## 4H-silicon carbide, -2% uniaxial deformation along [0001]
PET-MAD-S 1.6+D3(BJ) (machine-learned potential) results
E_strained − E_unstrained: 6.624 meV atom⁻¹
σ_uniaxial (tensile > 0): -10.38 GPa

## cubic Cs2AgAlF6 in #225
DFT (PBEsol) results
calculated min. direct gap: 3.359 eV

## trigonal GaAlN2 in #156, P3m1 ordered phase, 17% dissimilar pairs
DFT (PBEsol) results
volumetric mass density: 4.744 g cm⁻³
⟨dNN⟩: 1.912 angstrom
unit-cell edge length a: 3.147 angstrom
lattice constant c: 15.27 angstrom

## rhombohedral Na3AuI4 in #166
PET-MAD-S 1.6 (machine-learned potential) results
softest optical mode frequency at q = 0 (negative if unstable): -33.29 cm^-1

## Zr3WMo2N6 in P3m1
PET-MAD-S 1.6 (machine-learned potential) results
remark: without LO-TO splitting
ω_max(Γ): 535 cm^-1

## rocksalt titanium nitride in #225, +3% uniaxial deformation along [001]
PET-OMAD-S (machine-learned potential) results
average volume per atom: 9.5 Å³/atom
experiment: unstrained TiN (Fm-3m): volume 9.49 Å³/atom (diffraction)

## SrHfO3 in P4/mbm, -0.75% uniaxial strain along [110]
DFT (PBEsol) results
average volume per atom: 13.4 Å³/atom

## Mg4MnO5 in I4/mmm, -2% biaxial strain in the (001) plane
MACE-MPA-0 (machine-learned potential) results
E_strained − E_unstrained: 6.915 meV atom⁻¹
average in-plane stress (tensile positive): -5.741 GPa

## monoclinic YScInN3 in #12, P = 4 GPa
r2SCAN meta-GGA results
d_max from Sc to its first coordination shell: 2.356 angstrom
(V − V0)/V0: -2.066 %

## monoclinic Co3Nb2O8 in #15
PBE+U results
average volume per atom: 12.8 Å³/atom

## monoclinic GaAlSb2 in #8, +1% equibiaxial strain in (001)
DFT (PBE) results
average volume per atom: 24.2 Å³/atom

## tetragonal TaNbCo6 in #123, P = 8 GPa
DFT (PBE) results
unit-cell edge length a: 3.600 angstrom
lattice constant c: 7.200 angstrom
volumetric mass density: 11.16 g cm⁻³
⟨dNN⟩: 2.543 angstrom
shortest Ta nearest-neighbour distance: 2.546 angstrom
d_max from Ta to its first coordination shell: 2.549 angstrom

## K6Mn2O5 in P42/mnm
PBE+U results
unit-cell edge length a: 6.834 angstrom
lattice constant c: 12.29 angstrom

## trigonal LuF3 (lutetium fluoride) in #164
PET-MAD-S 1.6 (machine-learned potential) results
average volume per atom: 13.7 Å³/atom

## tetragonal Pb2SeS in #123
revPBE results
calculated min. direct gap: 0.216 eV
experiment: PbS0.5Se0.5 (alloy, Fm-3m): band gap 0.33 eV (300 K)

## tetragonal EuIn2Si2 in #99, +2.4% strain along [001], no Poisson relaxation
DFT (PBEsol) results
largest atomic spin magnetic moment: 6.578 μ_B
E_strained − E_unstrained: 2.555 meV atom⁻¹
σ_uniaxial (tensile > 0): 1.415 GPa

## trigonal In3GaSe2S2 in #156, P = 1.5 GPa
PBE+D3(BJ) results
(V − V0)/V0: -4.465 %

## orthorhombic ZnCdSb2O7 in #74
DFT (PBEsol) results
ΔHf: -1.36 eV/atom

## hexagonal LuGdNi8B2 in #191
PBE+U results
calculated lowest unoccupied minus highest occupied band energy on the Brillouin-zone sampling grid (can exceed the band gap, 0 if smaller than 0.1 eV): 0.00 eV

## Ga4PSb3 in Pmm2
PET-OMAD-S (machine-learned potential) results
average volume per atom: 26.1 Å³/atom

## rhombohedral Ni2Cu5 in #166, -2.4% equibiaxial strain in (0001)
r2SCAN meta-GGA results
D(E) averaged from about 0.2 eV below to about 0.2 eV above EF: 0.477 states/eV per atom

## wurtzite SiGe in #186, +2.4% equibiaxial strain in (11-20)
DFT (PBEsol) results
softest optical mode frequency at q = 0 (negative if unstable): 70.74 cm^-1

## cubic MoCoSi in #216
DFT (PBEsol) results
average volume per atom: 13.8 Å³/atom

## orthorhombic Ga4P3As in #38
DFT-LDA results
hole effective mass mh* harmonically averaged over directions: 0.172 m_0